Calculated properties

Compound, Symmetry, Case, Method, Remark, Result, experimental value
Nb1 S2 Se6 W3, P3m1, "neutral missing W atom (site 1 of 3), simulation box of 36 atoms", r2SCAN+D3(BJ), -, density of states within about 0.4 eV of the Fermi level 0.409 states/eV per atom, -
AgInSe2, P4/nmm, "(100) surface, 5.9 Å film", PBE+D3(BJ), -, work function 4.7 eV, -
HfOs2, P63/mmc, "Ti substituting for Hf, 1 in 12", PW91, -, density of states within about 0.4 eV of the Fermi level 0.909 states/eV per atom, -
InGa4AlP6, P3m1, "Ti substituting for Ga (site 1 of 4), 1 in 12", LDA, -, computed widest gap near the Fermi level 0.472 eV; computed gap between filled and empty levels 0.000 eV, -
In2Al2As3P, Fmm2, "Hg substituting for In, 10% Hg", HSE06, -, computed widest gap near the Fermi level 1.234 eV; computed gap between filled and empty levels 0.022 eV; net spin moment of the cell 1 μB; largest spin moment on one atom 0.106 μB, -
Al1 In2 N4 Y1, Cmmm, -, HSE06, -, computed band gap 1.3 eV, -
Mg1 O1, -, "(110) face, 4.5 Å thick", revPBE, -, computed band gap 1.4 eV, bulk Mg1 O1 (Fm-3m): band gap = 7.8 eV
Sn2GeSi9, P31m, -, PBEsol, -, density 3.489 g/cm³; mean distance to the nearest neighbour 2.398 Å; lattice constant a 6.866 Å; lattice constant c 6.561 Å; mean distance from Sn to its 4 nearest neighbours 2.548 Å; mean distance from Ge to its 4 nearest neighbours 2.371 Å, -
Ba2 K1 Nb3 O9, P-3m1, "W at the Nb position (site 2 of 2), with 11.1% tungsten", PBEsol, -, lattice constant a 5.716 Å; lattice constant c 7.003 Å; mean distance from the doped site to its 6 nearest neighbours 1.990 Å; change in volume per atom -0.455 %, -
LaAu2Sn, Fm-3m, "(110) surface, 7.7 Å film", MACE-MPA-0 (machine-learned potential), -, surface energy 0.7 J/m², -
Cd4 Te5 Zn1, Cm, "neutral missing Te atom (site 1 of 5), simulation box of 30 atoms", HSE06@PBE, -, computed widest gap near the Fermi level 1.385 eV; computed gap between filled and empty levels 1.385 eV, "Cd0.8Zn0.2Te (alloy, F-43m): optical gap = 1.57 eV (300 K, transmission cut-on energy, optical transmission)"
O4 Ru1 Ta1, Cmmm, -, LDA, -, formation energy -2.3 eV per atom, -
Al3 As4 Ga2 Sb1, R3m, "(11-20) face, 6.2 Å thick", PET-OMat-S (machine-learned potential), -, surface energy 0.6 J/m², -
Br2 Cs3 I2 Rb1, R-3m, "(10-10) face, 6.0 Å thick", PBE, -, ionization potential 4.7 eV, -
O8 Sn3 Zr1, I-42m, -, MACE-MPA-0 (machine-learned potential), doubtful: the cell and its end members may not have kept one structure, energy of mixing from SnO2 and ZrO2 in the P42/nmc structure 5.011 meV/atom, -
Ru2 V1 Y1, P4/mmm, -, WC, -, density of states within about 0.2 eV of the Fermi level 0.751 states/eV per atom; mean Fermi velocity 2.731 10⁵ m/s, -
Hf1 N2 W1, P-6m2, "neutral missing N atom, simulation box of 36 atoms", PBE, -, density of states within about 0.4 eV of the Fermi level 0.308 states/eV per atom, -
chalcopyrite CuInS2, I-42d, "(110) face, 7.9 Å thick", PBEsol, -, ionization potential 5.0 eV, CuInS2 (I-42d): ionisation energy = 5.05 eV
Al1 Ga1 In2 O6, R3, "Zn at the In position (site 2 of 2), with 25% zinc", PBEsol, -, largest spin moment on one atom 0.108 μB, -
C6 Si5 Sn1, R3, "N at the C position (site 4 of 4), 1 in every 12 substituted", MS2, doubtful: it includes the strain energy of another functional's geometry, substitution energy 0.9 eV, -
CuPt-ordered In2PAs, -, "(11-20) face, 8.4 Å thick", rSCAN, -, ionization potential 5.4 eV, -
Ga1 In2 La3 Pt3, Amm2, -, PET-MAD-S 1.6 (machine-learned potential), -, bulk modulus 83 GPa, -
wurtzite InP, -, "(10-10) face, 10.7 Å thick", RPBE+D3, doubtful: it includes the strain energy of another functional's geometry, surface energy 0.7 J/m², "InP (F-43m): surface energy = 0.86 J/m² ((110) face, fracture surface energy)"
tiemannite (HgSe), -, -, Stillinger-Weber (force field), -, volume 28 Å³ per atom, volume = 27.98 Å³/atom (diffraction)
Hf1 O4 Ti1, P21212, -, PBE+U, -, computed band gap 3.2 eV, "Hf1 O4 Ti1 (orthorhombic, Pbcn): optical gap = 3.42 eV (nanostructure, nanocrystalline sputtered film, allowed indirect transition, optical transmission)"
zinc-blende CuCl, F-43m, "(110) face, 5.8 Å thick", LDA, "doubtful: the cells may differ in a second way, such as a distortion that only some of them made, so their differences needn't come from the stated change", electron affinity 4.2 eV, -
Ga6 Nb1 V1, C2/m, "neutral missing Ga atom (next to 8 Ga, 3 Nb and 1 V), simulation box of 24 atoms", PBEsol, -, density of states within about 0.4 eV of the Fermi level 0.398 states/eV per atom, -
delta-NbNi3, -, "neutral missing Ni atom (site 1 of 2), in the nickel-rich limit, using a cell of 32 atoms", r2SCAN, doubtful: it includes the strain energy of another functional's geometry, formation energy 1.5 eV, -
I6 Sb1 Y1, R3, "2D sheet, layer count 1", PET-OMat-S+D3(BJ) (machine-learned potential), -, cleavage energy 0.2 J/m², -
CdInGaSe4, P222, -, PBEsol, -, bulk modulus 37 GPa, -
C2 Hf1 Si1, P3m1, "(11-20) face, 8.3 Å thick", HSE06@PBE, -, ionization potential 4.4 eV, -
Te2 W1, -, 2D sheet, HSE06, -, computed widest gap near the Fermi level 1.738 eV; computed gap between filled and empty levels 1.738 eV, -